Computed values

AuPdSn (space group Imm2, #44) | vdW-DF3-opt2 | electronic DOS in a window of about ±0.4 eV centered on the Fermi energy: 0.392 states/eV per atom
Pd3Ni3GeSi2 (space group P-6, #174) | SevenNet-0 (machine-learned potential) | lowest ω_opt(Γ) (< 0 if imaginary): 89.45 cm⁻¹
ZrTe2S6 (space group C2/m, #12) | r²SCAN+D3(BJ) | a-axis lattice constant: 12.06 Å | b-axis lattice constant: 3.746 Å | unit-cell edge length c: 10.61 Å | theoretical density: 4.079 g cm⁻³ | ⟨dNN⟩: 2.599 Å | conventional unit-cell parameter β: 113.8 degrees
ordered SrSi0.5Ge0.5O3 (space group P21, #4), at the lattice parameters of Ba2SiGeO6 | GW (G0W0 from r²SCAN) | calculated minimum vertical band gap: 6.258 eV
BaPdZn2 (space group R-3m, #166), (0001) in-plane biaxial strain of +2.4% | GGA-PBEsol (remark: without LO-TO splitting) | highest-frequency Γ mode without LO–TO splitting: 157 cm⁻¹
BSe (space group R-3m), -0.8% biaxial strain in the (0001) plane | DD-r²SCANH (remark: doubtful: the cell may not be fully relaxed) | calculated energy gap: 2.90 eV
ZnAl2SnN4 (space group I-42m, #121) | HSE | lowest ω_opt(Γ) (< 0 if imaginary): 174.1 cm⁻¹
Ti5Al2 (space group C2/m, #12), at a pressure of 12 GPa | GGA-PBEsol | lowest ω_opt(Γ) (< 0 if imaginary): 169.3 cm⁻¹
Y2HfIn3 (space group P4/mmm, #123), at the lattice parameters of Sc2HfIn3 | HSE | calculated energy gap: 0.00 eV
WPt2Cu (space group Pmmm, #47) | HSE | lowest ω_opt(Γ) (< 0 if imaginary): 99.62 cm⁻¹
PdFe8 (space group I4/mmm, #139) | HISS (remark: doubtful: the cell isn't fully relaxed) | net magnetic moment μ: 2.78 μ_B/atom
ordered BaMg1.5Cd0.5Ge2 (space group C222, #21) | GGA-PBEsol | mean atomic volume: 24.1 Å^3/atom
Ag4AuSn (space group C2, #5), -1.2% uniaxial deformation along [001] | r²SCAN | a-axis lattice constant: 8.958 Å | b-axis lattice constant: 5.085 Å | unit-cell edge length c: 5.586 Å | theoretical density: 11.36 g cm⁻³ | ⟨dNN⟩: 2.903 Å | smallest first-neighbour distance of silver: 2.902 Å
LuPd2Si2 (space group I4/mmm, #139) | SevenNet-l3i5 (machine-learned potential) | mean atomic volume: 16.9 Å^3/atom
VMoPtNi (space group Pmmm) | r²SCAN | electrical resistivity at 300 K: 21.9 micro-ohm cm
ordered HfSb0.25As0.75Bi (space group I4mm, #107) | GGA-PBEsol (remark: doubtful: the cell and its end members may not have kept one structure) | ΔE_mix vs. P4/nmm HfAsBi and P4/nmm HfSbBi: 20.75 meV per atom
FePdAl2 (space group P4/mmm, #123) | TPSS (remark: doubtful: it includes the strain energy of another functional's geometry) | ΔEf: -0.66 eV atom⁻¹
CdSnSe2 (space group P4/mmm, #123) | vdW-DF2 | electronic DOS in a window of about ±0.2 eV centered on the Fermi energy: 0.195 states/eV per atom | mean carrier speed at the Fermi energy: 6.265 10⁵ m/s
Rb2CdCl4 (space group I4/mmm, #139) | vdW-DF-cx | mean atomic volume: 30.5 Å^3/atom
MnSn (space group P6/mmm, #191) | LDA | electronic DOS in a window of about ±0.2 eV centered on the Fermi energy: 0.805 states/eV per atom | spin polarization near the Fermi level: 4.39 % | largest on-site spin moment: 2.027 μ_B
InGa2N3 (space group I-4m2) | GGA-PBEsol | mean atomic volume: 12.7 Å^3/atom
omega-Zr (space group P6/mmm) | GGA-PBEsol | mean atomic volume: 22.2 Å^3/atom [expt.: Zr (Im-3m): volume 23.72 Å³/atom (diffraction)]
ordered In0.25Al0.75N (space group Pm, #6), ε_biax = +2% in the (010) plane, all other strains zero | r²SCAN | calculated energy gap: 2.31 eV
NaMgSb (space group F-43m, #216) | WC | ΔEf: -0.45 eV atom⁻¹